Calculated properties

DFT-r2SCAN run on Ni5RhIn3Sn3 (space group Pmm2) finished: formation energy = -0.3 eV/atom
DFT-r2SCAN run on KSrZr2F11 (space group Immm) finished: formation energy = -4.0 eV/atom
DFT-r2SCAN run on LiNpN2 (space group I4_1/amd) finished: formation energy = -1.3 eV/atom
r²SCAN+U+rVV10 run on MnTi2Br6 (space group P-31m) finished: formation energy = -1.4 eV/atom
r²SCAN+rVV10 run on Cd(OCN)2 (space group C2/m) finished: formation energy = -0.6 eV/atom
DFT-PBE run on AgAuTe4 (space group P2/c) finished: formation energy = -0.1 eV/atom
DFT-r2SCAN run on TlPtO3 (space group Fd-3m) finished: formation energy = -0.7 eV/atom
DFT-r2SCAN run on KMnFeAs2 (space group Cccm) finished: formation energy = -0.5 eV/atom
r²SCAN+rVV10 run on Pb2SnGeTe4 (space group P4/mmm) finished: formation energy = -0.3 eV/atom
DFT-PBE run on Ag2SrGeSe4 (space group I222) finished: formation energy = -0.7 eV/atom
r²SCAN+rVV10 run on KZnP (space group R-3m) finished: formation energy = -0.5 eV/atom
DFT-r2SCAN run on GeS2 (space group Pna2_1) finished: formation energy = -0.4 eV/atom [experimental value: GeS2 (P21/c): formation enthalpy = -125 kJ/mol, or -0.431 eV per atom (at 298 K, by fluorine bomb calorimetry)]